[PET-OMat-S (machine-learned potential)] NbTaP2 (space group P1): G_Hill = 111.8 GPa, Young's modulus E in the Hill approximation = 282.3 GPa, max. Γ phonon freq. (computed cell) = 401.2 cm-1, energy per atom referenced to the C2 atomic arrangement = 0.251 meV per atom
[PET-OMAD-S (machine-learned potential)] AlB2N2P (space group P3m1): G_Hill = 122.1 GPa, Young's modulus E in the Hill approximation = 306.2 GPa, second-order elastic constant C11 = 346.7 GPa, second-order elastic constant C12 = 159.2 GPa, second-order elastic constant C13 = 88.16 GPa, second-order elastic constant C33 = 513.2 GPa
[Stillinger-Weber (force field)] Zn2SSe (space group Cm): G_Hill = 33.17 GPa, Young's modulus E in the Hill approximation = 87.60 GPa
[MACE-MPA-0 (machine-learned potential)] AlCuCoRu (space group F-43m): G_Hill = 68.67 GPa, Young's modulus E in the Hill approximation = 182.6 GPa, second-order elastic constant C11 = 221.9 GPa, second-order elastic constant C12 = 156.3 GPa, second-order elastic constant C44 = 112.1 GPa, polycrystalline Poisson's ratio ν (Hill average) = 0.329
[Stillinger-Weber (force field)] Zn4Se3Te (space group Cm): G_Hill = 32.65 GPa, Young's modulus E in the Hill approximation = 85.32 GPa
[MACE-MPA-0 (machine-learned potential)] Pt2PdRuGe2Si2 (space group Pm): G_Hill = 63.67 GPa, Young's modulus E in the Hill approximation = 169.4 GPa
[MACE-MPA-0 (machine-learned potential)] GeAl2SnO6 (space group R3): G_Hill = 67.15 GPa, Young's modulus E in the Hill approximation = 174.6 GPa, second-order elastic constant C11 = 290.2 GPa, second-order elastic constant C12 = 146.7 GPa, second-order elastic constant C13 = 66.39 GPa, second-order elastic constant C33 = 213.7 GPa
[rigid-ion Morse (force field)] Ti3CaBa2O9 (space group P-3m1): G_Hill = 89.50 GPa, Young's modulus E in the Hill approximation = 227.7 GPa, second-order elastic constant C11 = 313.5 GPa, second-order elastic constant C12 = 105.7 GPa, second-order elastic constant C13 = 81.73 GPa, second-order elastic constant C33 = 331.8 GPa
[EAM (force field)] L12 Cu3Au (space group Pm-3m): G_Hill = 24.35 GPa, Young's modulus E in the Hill approximation = 67.80 GPa, second-order elastic constant C11 = 116.3 GPa, second-order elastic constant C12 = 98.69 GPa, second-order elastic constant C44 = 46.64 GPa, polycrystalline Poisson's ratio ν (Hill average) = 0.392; vs measured: C11 = 190.7 GPa (single crystal), C12 = 138.3 GPa (fcc, single crystal, ordered), C44 = 66.3 GPa (single crystal); Cu3Au (fcc, Fm-3m): Young's modulus = 114.74 GPa (polycrystal)
[r²SCAN+D4] AlN (space group F-43m): G_Hill = 134.6 GPa, Young's modulus E in the Hill approximation = 334.2 GPa, second-order elastic constant C11 = 313.9 GPa, second-order elastic constant C12 = 166.4 GPa, second-order elastic constant C44 = 201.2 GPa; vs measured: AlN (P63mc): shear modulus = 130 GPa (polycrystal, ultrasonic), Young's modulus = 340 GPa (98% AlN ceramic)
[SevenNet-0 (machine-learned potential)] MoWV2Hf2 (space group C2/m): G_Hill = 25.78 GPa, Young's modulus E in the Hill approximation = 73.70 GPa
[PET-OMAD-S (machine-learned potential)] Al3Ga3Y2N8 (space group Pm): G_Hill = 103.0 GPa, Young's modulus E in the Hill approximation = 253.7 GPa, polycrystalline Poisson's ratio ν (Hill average) = 0.232, polycrystalline longitudinal sound velocity = 7.659 km/s, polycrystalline transverse sound velocity = 4.527 km/s, θD^el = 652.6 K
[GFN1-xTB (tight binding)] ZB InAs: G_Hill = 13.87 GPa, Young's modulus E in the Hill approximation = 38.20 GPa, E − EWZ = 3.09 meV per atom; vs measured: shear modulus = 28 GPa, Young's modulus = 76 GPa (polycrystal)
[PET-MAD-S 1.6 (machine-learned potential)] Ge5SiN8 (space group F-43m): G_Hill = 185.6 GPa, Young's modulus E in the Hill approximation = 448.4 GPa, second-order elastic constant C11 = 419.1 GPa, second-order elastic constant C12 = 174.4 GPa, second-order elastic constant C44 = 245.4 GPa
[MACE-MPA-0 (machine-learned potential)] Ga2BP3 (space group P3m1): G_Hill = 42.97 GPa, Young's modulus E in the Hill approximation = 111.2 GPa, second-order elastic constant C11 = 147.1 GPa, second-order elastic constant C12 = 64.48 GPa, second-order elastic constant C13 = 51.25 GPa, second-order elastic constant C33 = 182.7 GPa
[MACE-MPA-0 (machine-learned potential)] Nb2AsP3 (space group Cm): G_Hill = 77.34 GPa, Young's modulus E in the Hill approximation = 200.6 GPa, polycrystalline Poisson's ratio ν (Hill average) = 0.297, polycrystalline longitudinal sound velocity = 6.706 km/s, polycrystalline transverse sound velocity = 3.605 km/s, θD^el = 471.2 K
[DFT-PBE] Pb2SSe (space group R-3m): G_Hill = 28.49 GPa, Young's modulus E in the Hill approximation = 71.73 GPa, second-order elastic constant C11 = 85.47 GPa, second-order elastic constant C12 = 26.34 GPa, second-order elastic constant C13 = 37.20 GPa
[MACE-MPA-0 (machine-learned potential)] Zr3CN2 (space group P-3m1): G_Hill = 161.5 GPa, Young's modulus E in the Hill approximation = 401.1 GPa, second-order elastic constant C11 = 468.1 GPa, second-order elastic constant C12 = 150.4 GPa, second-order elastic constant C13 = 159.2 GPa, second-order elastic constant C33 = 454.1 GPa
[DFT-PBEsol] wurtzite SiGe: G_Hill = 55.95 GPa, Young's modulus E in the Hill approximation = 136.7 GPa, total energy with respect to the P3m1 structure = 6.23 meV per atom
[PET-OMat-S (machine-learned potential)] NiPt2IrSi4 (space group Pm): G_Hill = 81.60 GPa, Young's modulus E in the Hill approximation = 213.3 GPa, polycrystalline Poisson's ratio ν (Hill average) = 0.307, polycrystalline longitudinal sound velocity = 5.191 km/s, polycrystalline transverse sound velocity = 2.739 km/s, θD^el = 374.9 K
[DFT-PBE] TiLi2F6 (space group P42/mnm), cell parameters taken from Li2MnF6: G_Hill = 30.83 GPa, Young's modulus E in the Hill approximation = 78.78 GPa, second-order elastic constant C11 = 91.78 GPa, second-order elastic constant C12 = 53.98 GPa, second-order elastic constant C13 = 32.44 GPa
[PET-OMat-S (machine-learned potential)] Sc2Fe3Ga (space group P63/mmc): G_Hill = 57.04 GPa, Young's modulus E in the Hill approximation = 142.3 GPa, second-order elastic constant C11 = 185.5 GPa, second-order elastic constant C12 = 54.50 GPa, second-order elastic constant C13 = 47.98 GPa, second-order elastic constant C33 = 173.2 GPa
[PET-OMAD-S (machine-learned potential)] zincblende TiC (space group F-43m): G_Hill = 50.22 GPa, Young's modulus E in the Hill approximation = 136.7 GPa, second-order elastic constant C11 = 208.4 GPa, second-order elastic constant C12 = 140.9 GPa, second-order elastic constant C44 = 65.57 GPa, polycrystalline Poisson's ratio ν (Hill average) = 0.361; vs measured: TiC (Fm-3m): shear modulus = 188.51 GPa, Young's modulus = 440 GPa; TiC (NaCl type, Fm-3m): Poisson's ratio = 0.191 (293 K)
[PET-MAD-S 1.6 (machine-learned potential)] Pb5STe4 (space group I4/mmm): G_Hill = 20.31 GPa, Young's modulus E in the Hill approximation = 52.09 GPa, second-order elastic constant C11 = 67.18 GPa, second-order elastic constant C12 = 44.90 GPa, second-order elastic constant C13 = 7.44 GPa, second-order elastic constant C33 = 105.2 GPa
[Stillinger-Weber (force field)] Hg2Cd2STe3 (space group Pm): G_Hill = 18.49 GPa, Young's modulus E in the Hill approximation = 49.10 GPa, polycrystalline Poisson's ratio ν (Hill average) = 0.328, polycrystalline longitudinal sound velocity = 3.237 km/s, polycrystalline transverse sound velocity = 1.638 km/s, θD^el = 173.4 K
[DFT-PBE] Al2PN (space group P-4m2), cell parameters taken from Ga2PN (remark: doubtful: differences from other cells or methods may come from unequal k-meshes, smearings or other settings): G_Hill = 63.26 GPa, Young's modulus E in the Hill approximation = 154.5 GPa, second-order elastic constant C11 = 176.9 GPa, second-order elastic constant C12 = 37.59 GPa, second-order elastic constant C13 = 66.35 GPa, second-order elastic constant C33 = 138.4 GPa
[PET-OMat-S (machine-learned potential)] MnAuSb (space group I-4m2): G_Hill = 8.89 GPa, Young's modulus E in the Hill approximation = 25.66 GPa, max. Γ phonon freq. (computed cell) = 152.9 cm-1, polycrystalline Poisson's ratio ν (Hill average) = 0.444, polycrystalline longitudinal sound velocity = 3.096 km/s, polycrystalline transverse sound velocity = 0.983 km/s
[PET-OMat-S (machine-learned potential)] Ru4SiGe3 (space group R3): G_Hill = 74.62 GPa, Young's modulus E in the Hill approximation = 195.6 GPa, second-order elastic constant C11 = 290.6 GPa, second-order elastic constant C12 = 122.6 GPa, second-order elastic constant C13 = 102.1 GPa, second-order elastic constant C33 = 316.5 GPa
[SevenNet-l3i5 (machine-learned potential)] HgZn4Se3Te2 (space group R3m): G_Hill = 17.23 GPa, Young's modulus E in the Hill approximation = 46.03 GPa, second-order elastic constant C11 = 71.64 GPa, second-order elastic constant C12 = 34.08 GPa, second-order elastic constant C13 = 30.69 GPa, second-order elastic constant C33 = 87.74 GPa
[SevenNet-0+D3(BJ) (machine-learned potential)] wurtzite GaN (space group P63mc): G_Hill = 87.25 GPa, Young's modulus E in the Hill approximation = 226.5 GPa, second-order elastic constant C11 = 317.2 GPa, second-order elastic constant C12 = 145.7 GPa, second-order elastic constant C13 = 105.6 GPa, second-order elastic constant C33 = 333.5 GPa; vs measured: shear modulus = 123 GPa (isotropic average of measured elastic constants), Young's modulus = 287 GPa (wurtzite), C11 = 390 GPa (298 K), C12 = 141 GPa (wurtzite, 300 K), C13 = 108 GPa (wurtzite), C33 = 393.8 GPa (wurtzite, 0 K, through-thickness acoustic resonance)
[SevenNet-0 (machine-learned potential)] Cr2NF2Cl (space group Pmmm): G_Hill = 40.63 GPa, Young's modulus E in the Hill approximation = 106.8 GPa, polycrystalline Poisson's ratio ν (Hill average) = 0.315, polycrystalline longitudinal sound velocity = 6.224 km/s, polycrystalline transverse sound velocity = 3.236 km/s, θD^el = 451.1 K
[MACE-MPA-0 (machine-learned potential)] MoNb2ZrN4 (space group P2/m): G_Hill = 134.2 GPa, Young's modulus E in the Hill approximation = 354.8 GPa